Calculated properties

L1₂-ordered AgPd3 by rev-vdW-DF2 => N(E) within ~0.2 eV of EF 1.064 states/eV per atom
YV2Ga2 (I4/mmm), at 20 GPa by r²SCAN+SOC => N(E) within ~0.2 eV of EF 0.818 states/eV per atom
BiMoN3 (Cmcm), -1% biaxial strain in the (001) plane by PET-OMat-S (machine-learned potential) (remark: without LO-TO splitting) => ω_max(Γ) 842 cm-1
rhombohedral GaIn3Te6 (R3, no. 146) by DFT-LDA (remark: doubtful: it includes the strain energy of another functional's geometry) => enthalpy of formation -0.2 eV per atom
trigonal SeTe2Zn3 (P3m1, no. 156) by OFR2 => me* 0.12 m_e
tetragonal AsBaRu (P4/nmm, no. 129) by r²SCAN+D3(BJ) => average volume per atom 28 A^3/atom
monoclinic CaCu2S3SeSi (Cm, no. 8) by DFT (PBEsol) => average volume per atom 20 A^3/atom
monoclinic BaCaN4 (C2, no. 5) by r2SCAN meta-GGA => enthalpy of formation -0.6 eV per atom
Cu2MnSiSe4 (I-42m), -0.8% biaxial strain in the (001) plane by SevenNet-0 (machine-learned potential) => average volume per atom 22 A^3/atom
rhombohedral I6Rb3Y (R-3, no. 148) by r2SCAN meta-GGA (remark: doubtful) => me* 2.66 m_e
tetragonal LaO8V2Y (I-4, no. 82), (100) in-plane biaxial strain of -3%, no out-of-plane cell relaxation by HSE06 hybrid DFT => calculated E_gap 4.4 eV
tetragonal GeMgS4Zn (I-4, no. 82), same cell size and shape as CdZnGeS4 by r2SCAN meta-GGA (remark: without LO-TO splitting) => ω_max(Γ) 378 cm-1
cinnabar (mercuric sulfide) (P3_221, no. 154) by rev-vdW-DF2 => average volume per atom 24 A^3/atom [expt.: volume 23.55 Å³/atom (diffraction)]
monoclinic Mg4S2Se2TeZn (Cm, no. 8) by DFT (PBEsol) => enthalpy of formation -1.1 eV per atom
tetragonal AuBa2Mg (P4/mmm, no. 123) by DFT (PBEsol) => enthalpy of formation -0.4 eV per atom
orthorhombic AgCoLaSi2 (F222, no. 22) by r²SCAN+rVV10 => magnetization M 0.3 μB per atom
trigonal AlB5N6 (P3m1, no. 156), (0001) in-plane biaxial strain of +2.25% by r2SCAN meta-GGA => calculated E_gap 4.5 eV
orthorhombic BaPtO3 (barium platinate) (Cmcm, no. 63) by DFT (PBEsol) => average volume per atom 13 A^3/atom
Mg2Cd4S3Se3 (P2/m) by EV93 (remark: doubtful) => reciprocal of the direction-averaged inverse hole effective mass 0.399 m_e
rutile SnO2 (P42/mnm), -0.8% uniaxial strain along [110] by rigid-ion Morse (force field) (remark: without LO-TO splitting) => ω_max(Γ) 867 cm-1 [expt.: unstrained SnO2 (P42/mnm): highest zone-centre phonon 781 cm⁻¹ (Raman)]
orthorhombic AsCa4NTe (Cmcm, no. 63) by DD-r²SCANH => calculated minimum direct band gap 2.160 eV
fluorite calcium fluoride, strained +1.12% in shear between [110] and [001] by DFT-LDA (remark: without LO-TO splitting) => ω_max(Γ) 339 cm-1 [expt.: unstrained CaF2 (fluorite, Fm-3m): highest zone-centre phonon 323 cm⁻¹ (single crystal, 300 K, Raman spectroscopy)]
monoclinic MoSe4W (Cm, no. 8), under 2 GPa by PET-OMAD-S+D3(BJ) (machine-learned potential) => average volume per atom 18 A^3/atom
tetragonal ScSnTe (P4/nmm, no. 129), (001) in-plane biaxial strain of -0.5% by SevenNet-0 (machine-learned potential) => E_strained − E_unstrained 0.438 meV atom⁻¹, mean in-plane normal stress in the tension-positive convention -0.565 GPa
AsCV2 MAX phase by HSE06 hybrid DFT => average volume per atom 11 A^3/atom
rhombohedral AuCa2Mg3 (R-3m, no. 166) by r2SCAN meta-GGA => mass per unit volume 3.869 g/cm^3, average distance from each atom to its closest neighbor 3.132 Å, lattice parameter a 5.991 Å, cell length c 14.50 Å, mean bond length between the Au site and its 6 nearest neighbours 2.972 Å
monoclinic KO5PZr (C2/c, no. 15) by DFT-LDA => me* 1.38 m_e
orthorhombic Sr2CuO3 (distrontium cuprate) (Immm, no. 71), uniaxial strain ε = -2% along [001] by PBEsol+DMFT => max. d-shell μ_inst 0.754 Bohr magnetons
trigonal CsI6SrTl (P312, no. 149) by DFT (PBEsol) => single-crystal elastic constant C33 5.58 GPa, single-crystal elastic constant C44 3.78 GPa, VRH Poisson's ratio 0.390, longitudinal sound speed in the polycrystalline material 1.502 km s⁻¹, speed of sound (shear waves, polycrystal) 0.638 km s⁻¹, θD^el 57.56 K
monoclinic AgCuSe3Si (P2_1, no. 4) by B3LYP => θD^el 238.5 K
tetragonal Al2NiTi (P4/mmm, no. 123) by DFT (PBEsol) => N(E) within ~0.2 eV of EF 0.507 states/eV per atom, mean Fermi velocity ⟨vF⟩ 3.799 10⁵ m/s, Drude plasma energy ħω_p averaged over directions 4.309 eV, Drude ħω_p (ab-plane component) 4.245 eV, intraband plasma energy for polarisation parallel to the c axis 4.433 eV, product of resistivity and electron mean free path, averaged over directions 12.25 10⁻¹⁶ Ω m²
tetragonal F4NaSc (P4/mmm, no. 123) by SevenNet-0 (machine-learned potential) => Voigt–Reuss–Hill shear modulus 39.12 GPa, Hill Young's modulus EH 100.6 GPa, single-crystal elastic constant C11 171.0 GPa, single-crystal elastic constant C12 84.07 GPa, single-crystal elastic constant C13 27.30 GPa, single-crystal elastic constant C33 117.2 GPa